First-principles data

Cs2GaIO6 (P-3m1) | r2SCAN+rVV10 | net magnetic moment μ 0.00 μB/atom
Al₂ZnNi₃ (No. 164), NM calculation | r2SCAN | modulus of rigidity (G) 64 GPa | elastic modulus (E) 172 GPa
V₃Mn₂O₈ (No. 148) | r2SCAN+U | formation energy -2.29 eV per atom
SrZrB₂O₆ (No. 148) | r2SCAN+rVV10 | ρ_calc 4.06 g/cm3 | E_compound − E_competing phases 13 meV atom⁻¹ | cohesive energy per atom 6.97 eV per atom
ReMnSm₂O₆ (No. 14) | HSE06 | volume 12.4 Å³ per atom
Cs2FeVO5 (Ima2) | r2SCAN+U | highest magnetic moment on any atom 3.70 μB | Js 0.00 T | energy of the lowest non-ferromagnetic order relative to the ferromagnetic state -188 meV per magnetic atom
β-BaZn2As2 (I4/mmm) | r2SCAN | volume 23.1 Å³ per atom; vs observed: BaZn2As2 (Pnma): volume 23.19 Å³/atom (diffraction)
K5Co2Fe3O10 (I-42d) | r2SCAN+U | formation energy -1.65 eV per atom